First-principles data

r²SCAN+rVV10 predicts that Ba₂HgIrO₆ (barium mercury iridium oxide) (Fm-3m, No. 225) has a mean atomic volume of 14.8 Å³ per atom.
r²SCAN+U predicts that CuFeO₅As (Pnma, No. 62) has a mean atomic volume of 11.8 Å³ per atom.
r²SCAN predicts that Sr₃FeN₃ (strontium iron nitride) (P2₁/c, No. 14) has a mean atomic volume of 18.1 Å³ per atom.
r²SCAN predicts that Mg₃SbN (P-3m1, No. 164) has a mean atomic volume of 16.9 Å³ per atom.
r²SCAN+rVV10 gives indium arsenate (InAsO₄) (P2/c, No. 13) (no spin) a mean atomic volume of 10.7 Å³ per atom.
r²SCAN+rVV10 predicts that VPdCuP₂ (vanadium palladium copper phosphide) (Pnma, No. 62) has a mean atomic volume of 13.5 Å³ per atom.
r²SCAN gives Sr3NiPt5 (P-3m1) a mean atomic volume of 19.3 Å³ per atom.
r²SCAN gives GeSiSe₄ (P2₁/c, No. 14) a mean atomic volume of 31.5 Å³ per atom.
r²SCAN+rVV10 predicts that Au2O3Se3S (P-1) has a mean atomic volume of 19.4 Å³ per atom.
r²SCAN predicts that HgTeS₃ (Cc, No. 9) has a mean atomic volume of 28.5 Å³ per atom.
r²SCAN gives the La-Mg-Ni compound La₈MgNi₆ (R-3, No. 148) (no spin) a mean atomic volume of 25.1 Å³ per atom.
r²SCAN+rVV10 predicts that ScAuMgSiS₄ (P1, No. 1) has a mean atomic volume of 20.1 Å³ per atom.
r²SCAN predicts that the Fe-Zn compound FeZn (P4/mmm, No. 123) has a mean atomic volume of 12.5 Å³ per atom.
r²SCAN predicts that ScVN₂ (scandium vanadium nitride) (P6₃/mmc, No. 194) has a mean atomic volume of 9.7 Å³ per atom.
r²SCAN+rVV10 predicts that CdTh₄Te₃ (cadmium thorium telluride) (Im-3m, No. 229) has a mean atomic volume of 28.2 Å³ per atom.
r²SCAN gives Cr3Ni3Pd (Cmcm) (no spin) a mean atomic volume of 11.4 Å³ per atom.
r²SCAN gives the Hf-Ti-Cr-Mn compound HfTiCrMn₃ (P6₃mc, No. 186) a mean atomic volume of 14.8 Å³ per atom.
r²SCAN predicts that ScRuN (Pmma) (no spin) has a mean atomic volume of 12.7 Å³ per atom.
r²SCAN predicts that Cu₂RuO₄ (copper ruthenium oxide) (P2/m, No. 10) has a mean atomic volume of 10.9 Å³ per atom.
r²SCAN predicts that the Ca-Pt-In compound CaPt₅In₂ (I4/mmm, No. 139) has a mean atomic volume of 17.3 Å³ per atom.
r²SCAN predicts that GaMoO₂ (gallium molybdenum oxide) (P-1, No. 2) has a mean atomic volume of 11.8 Å³ per atom.
r²SCAN+rVV10 predicts that AuAl₂TiS₅ (gold aluminum titanium sulfide) (Pm, No. 6) has a mean atomic volume of 19.2 Å³ per atom.
r²SCAN+U+rVV10 gives YBiCoO₆ (yttrium bismuth cobalt oxide) (P-1, No. 2) a mean atomic volume of 12.7 Å³ per atom.
r²SCAN+rVV10 gives Au2Ir2Te5 (P21/m) a mean atomic volume of 23.7 Å³ per atom.
r²SCAN predicts that Mn₄Ni₂Pt₂B (manganese nickel platinum boride) (P4/mmm, No. 123) has a mean atomic volume of 12.9 Å³ per atom.
r²SCAN+rVV10 gives KNa₃Cr₄Te₈ (potassium sodium chromium telluride) (R-3m, No. 166) a mean atomic volume of 26.3 Å³ per atom.
Measurements on RuO2 (P42/mnm) find a volume of 10.45 Å³/atom (diffraction). r²SCAN predicts that rutile ruthenium(IV) oxide has a mean atomic volume of 10.5 Å³ per atom.
r²SCAN+U+rVV10 predicts that BiFe₃O₆ (bismuth iron oxide) (Pc, No. 7) has a mean atomic volume of 11.2 Å³ per atom.
r²SCAN predicts that CsRbAu2 (Fm-3m) has a mean atomic volume of 36.9 Å³ per atom.
r²SCAN gives BaLaO2 (R-3m) a mean atomic volume of 22.2 Å³ per atom.
r²SCAN predicts that Sr₄S₃ (strontium sulfide) (P-3m1, No. 164) has a mean atomic volume of 31.8 Å³ per atom.
r²SCAN gives YMo₄N₅ (yttrium molybdenum nitride) (Pmma, No. 51) a mean atomic volume of 12.1 Å³ per atom.